Compound, Symmetry, Case, experiment, Functional, Remark, Result
orthorhombic Ba4NiAgO8, Cmmm, -, -, SevenNet-0 (machine-learned potential), -, "VRH shear modulus G 35.00 GPa; Hill Young's modulus EH 89.90 GPa; Hill-averaged Poisson ratio 0.284; speed of sound (longitudinal, polycrystalline) 4.330 km/s; shear sound speed (polycrystalline) 2.377 km/s; θD from elastic constants 312.1 K"
orthorhombic Cr2Ni2AgAu3, Fmmm, -, -, DFT (r2SCAN), -, bulk modulus K 145 GPa
ilmenite NiTiO3, -, -, volume 10.11 Å³/atom (diffraction), hybrid DFT (HSE06), -, volume 10.1 Å³/atom
cubic YTiF6, Fm-3m, -, -, DFT (r2SCAN), -, volume 17.8 Å³/atom
TiRu3CN3, P3m1, on the lattice of TiNb3CN3, -, rSCAN, -, mean density of states in a window of roughly ±0.2 eV centred on EF 0.772 states/eV per atom
cubic LiYNiSn, F-43m, -, -, PET-OMat-S (machine-learned potential), -, VRH shear modulus G 54.11 GPa; Hill Young's modulus EH 132.9 GPa; C11 146.1 GPa; C12 49.27 GPa; C44 58.27 GPa; Hill-averaged Poisson ratio 0.228
BaPb3S4, Cmmm, -, -, DFT (r2SCAN), -, θD from elastic constants 226.7 K
monoclinic Pb3SnTe4, C2/m, "biaxial ε∥ = -0.5%, (001) plane", -, MS2, doubtful, electron band mass 0.13 mₑ